Simulation summary

## Pb₄C₃Ge (space group P4̄m2), at p = 2 GPa
r2SCAN results
remark: doubtful
DOS near E_F (about ±0.2 eV): 0.161 states/eV per atom

## Zn2As2O7 (space group C2/m), +2.4% biaxial strain in the (010) plane
MACE-MPA-0 (machine-learned potential) results
V/N: 13 Å³/atom
experiment: unstrained Zn2As2O7 (C2/c): volume = 12.13 Å³/atom (240 K, diffraction)

## Zn₃InGaO₆ (space group R3m), +1% [0001] uniaxial strain
PBE results
ΔE vs. the undeformed cell: 0.585 meV per atom
uniaxial tensile stress (negative in compression): 1.709 GPa

## BaSbPO₂ (space group P4/mmm)
MACE-MPA-0 (machine-learned potential) results
remark: without LO-TO splitting
highest-frequency Γ mode without LO–TO splitting: 263 1/cm

## ordered AlSe₀.₇₅S₀.₂₅ (space group P3m1), biaxial ε_∥ = +0.8%, (0001) plane
r2SCAN+rVV10 results
hole effective mass (harmonic mean over directions): 0.532 mₑ

## Ti₂Si₃C₅ (space group P3m1), -0.5% [0001] uniaxial strain
PBEsol results
ΔE vs. the undeformed cell: 0.284 meV per atom
uniaxial tensile stress (negative in compression): -1.496 GPa

## ordered Ge₀.₅Si₀.₅O₂ (space group Cmmm), biaxial ε_∥ = +2%, (001) plane
PBE0@PBE results
calculated E_g: 5.5 eV

## barium monogermanide (space group Cmcm), +1% [001] uniaxial strain
PBEsol results
unit-cell parameter a: 4.996 Å
b: 11.99 Å
cell length c: 4.290 Å
mass density: 5.427 g cm⁻³
mean distance to the closest neighbouring atom: 3.024 Å
minimum first-shell coordination distance d_min of Ge: 2.635 Å
experiment: BaGe (Cmcm): a = 5.062, b = 11.954, c = 4.301 Å (X-ray diffraction, on the paper's own axes)

## PdFeCoNi (space group Pmm2)
PBEsol results
magnetization M: 1.3 Bohr magnetons per atom
experiment: Fe0.25Co0.25Ni0.25Pd0.25 (alloy, Fm-3m): saturation moment per atom = 1.458 μB (50 K, isothermal magnetization curve)

## MgCu4S4Se (space group R3m)
PET-OMat-S (machine-learned potential) results
wavenumber of the lowest-lying optical phonon at the Brillouin zone centre (negative if imaginary): 28.15 1/cm

## ordered W₀.₇₅Mo₀.₂₅S₂ (space group P6̄m2), -0.5% [11̄00] uniaxial strain
GFN1-xTB (tight binding) results
remark: without LO-TO splitting
highest-frequency Γ mode without LO–TO splitting: 451 1/cm

## Ti₂MoPtSi₄ (space group Pm), at p = 4 GPa
r2SCAN results
DOS near E_F (about ±0.2 eV): 0.383 states/eV per atom

## NaMnAs (space group P4/nmm)
MACE-MPA-0 (machine-learned potential) results
remark: doubtful: it relaxed to a cell whose proportions differ from the given one's by over 8%
V/N: 19 Å³/atom
experiment: volume = 20.87 Å³/atom (diffraction)

## BN (space group Fmm2), +2% uniaxial strain along [010]
LDA results
calculated minimum direct energy gap: 4.365 eV
experiment: BN (hexagonal (h-BN), P63/mmc): smallest direct gap = 6.45 eV (film, doped, 300 K, photocurrent excitation spectroscopy)

## rh-diindium trioxide, [11̄00], [0001] shear strain component = +3%
r2SCAN+D3(BJ) results
wavenumber of the lowest-lying optical phonon at the Brillouin zone centre (negative if imaginary): 127.9 1/cm
average high-frequency dielectric constant: 4.447
zero-frequency electronic refractive index (directional average): 2.109
experiment: unstrained In2O3 (Ia-3): electronic permittivity = 3.95, refractive index = 1.95 (at 1250 nm)

## L12 TaIr₃ (space group Pm3̄m)
MACE-MPA-0 (machine-learned potential) results
wavenumber of the lowest-lying optical phonon at the Brillouin zone centre (negative if imaginary): 121.0 1/cm